Crystal; Space group; Case; Method; Remark; Result; experiment
Br2PPb2Rb; P-6m2; -; PET-MAD-S 1.6 (machine-learned potential); -; "modulus of rigidity (Hill average) 14.35 GPa; Hill-averaged Young's modulus 37.13 GPa; stiffness matrix element C11 41.55 GPa; stiffness matrix element C12 22.69 GPa; stiffness matrix element C13 21.22 GPa; stiffness matrix element C33 59.61 GPa"; -
CaZrAl8; C2/m; -; PET-OMat-S (machine-learned potential); -; "modulus of rigidity (Hill average) 31.09 GPa; Hill-averaged Young's modulus 80.54 GPa; isotropic Poisson ratio (VRH) 0.295; vL (polycrystal) 5.981 km s⁻¹; aggregate shear-wave velocity VS 3.225 km s⁻¹; Debye temperature ΘD from the average sound velocity 399.7 K"; -
Cu; -; -; PET-OMat-S (machine-learned potential); -; "modulus of rigidity (Hill average) 48.93 GPa; Hill-averaged Young's modulus 132.0 GPa; stiffness matrix element C11 177.9 GPa; stiffness matrix element C12 128.9 GPa; stiffness matrix element C44 77.52 GPa"; shear modulus = 45 GPa (approximate), Young's modulus = 129.8 GPa (fcc), C11 = 169.1 GPa (295 K, reviewed average of published adiabatic measurements), C12 = 123.9 GPa (single crystal, 293 K, adiabatic), C44 = 75.3 GPa (fcc)
Rb2P3; Fmmm; on the lattice of Rb2As3; GGA-PBE; -; "modulus of rigidity (Hill average) 5.29 GPa; Hill-averaged Young's modulus 12.71 GPa; isotropic Poisson ratio (VRH) 0.202; vL (polycrystal) 2.453 km s⁻¹; aggregate shear-wave velocity VS 1.499 km s⁻¹"; -
NaBeAs; P63/mmc; -; r²SCAN; -; "modulus of rigidity (Hill average) 37.43 GPa; Hill-averaged Young's modulus 89.24 GPa; stiffness matrix element C11 165.3 GPa; stiffness matrix element C12 35.03 GPa; stiffness matrix element C13 9.90 GPa"; -
YP; Fm-3m; -; CHGNet 0.3.0 (machine-learned potential); -; "modulus of rigidity (Hill average) 24.29 GPa; Hill-averaged Young's modulus 66.77 GPa; stiffness matrix element C11 148.2 GPa; stiffness matrix element C12 59.07 GPa; stiffness matrix element C44 15.79 GPa; isotropic Poisson ratio (VRH) 0.375"; -
Cu2HgSiTe4; Ama2; -; PET-OMat-S+D3(BJ) (machine-learned potential); -; "modulus of rigidity (Hill average) 19.12 GPa; Hill-averaged Young's modulus 51.33 GPa; highest Γ-point phonon frequency of the simulation cell 342.2 cm^-1; energy relative to the ordered I-42m structure 31.63 meV per atom; isotropic Poisson ratio (VRH) 0.343; vL (polycrystal) 3.495 km s⁻¹"; -
BrK4P; R-3m; lattice fixed to that of K4PCl; PET-OMAD-S (machine-learned potential); -; "modulus of rigidity (Hill average) 6.15 GPa; Hill-averaged Young's modulus 15.79 GPa; stiffness matrix element C11 24.28 GPa; stiffness matrix element C12 9.57 GPa; stiffness matrix element C13 9.12 GPa; stiffness matrix element C33 12.44 GPa"; -
HgTe2Zn; R3m; -; GGA-PBE; doubtful; "modulus of rigidity (Hill average) 15.97 GPa; Hill-averaged Young's modulus 42.08 GPa; stiffness matrix element C11 61.31 GPa; stiffness matrix element C12 28.07 GPa; stiffness matrix element C13 23.99 GPa; stiffness matrix element C33 71.49 GPa"; -
Cd4S2SeTe; Cm; -; revPBE; -; "modulus of rigidity (Hill average) 12.96 GPa; Hill-averaged Young's modulus 35.15 GPa; isotropic Poisson ratio (VRH) 0.356; vL (polycrystal) 3.436 km s⁻¹; aggregate shear-wave velocity VS 1.623 km s⁻¹"; -
O4SiSn; C222_1; -; r²SCAN; -; "modulus of rigidity (Hill average) 16.64 GPa; Hill-averaged Young's modulus 33.56 GPa; highest Γ-point phonon frequency of the simulation cell 1064 cm^-1"; -
Si6VW2; Fmmm; -; SevenNet-0 (machine-learned potential); -; "modulus of rigidity (Hill average) 72.48 GPa; Hill-averaged Young's modulus 195.8 GPa"; -
YAlN2; P-4m2; -; PET-MAD-S 1.6 (machine-learned potential); -; "modulus of rigidity (Hill average) 41.65 GPa; Hill-averaged Young's modulus 114.1 GPa; stiffness matrix element C11 242.6 GPa; stiffness matrix element C12 79.77 GPa; stiffness matrix element C13 135.3 GPa; stiffness matrix element C33 146.5 GPa"; -
HfZrGe2O8; C2/m; -; MACE-MPA-0 (machine-learned potential); -; "modulus of rigidity (Hill average) 100.3 GPa; Hill-averaged Young's modulus 256.9 GPa"; -
AlGa2NP2; P3m1; lattice fixed to that of In2AlNP2; MACE-MPA-0 (machine-learned potential); -; "modulus of rigidity (Hill average) 16.95 GPa; Hill-averaged Young's modulus 45.47 GPa; stiffness matrix element C11 68.30 GPa; stiffness matrix element C12 54.95 GPa; stiffness matrix element C13 17.07 GPa; stiffness matrix element C33 114.4 GPa"; -
Hf4RuN5; I4/mmm; -; PET-MAD-S 1.6 (machine-learned potential); -; "modulus of rigidity (Hill average) 61.47 GPa; Hill-averaged Young's modulus 169.3 GPa; stiffness matrix element C11 392.9 GPa; stiffness matrix element C12 210.6 GPa; stiffness matrix element C13 97.53 GPa; stiffness matrix element C33 467.7 GPa"; -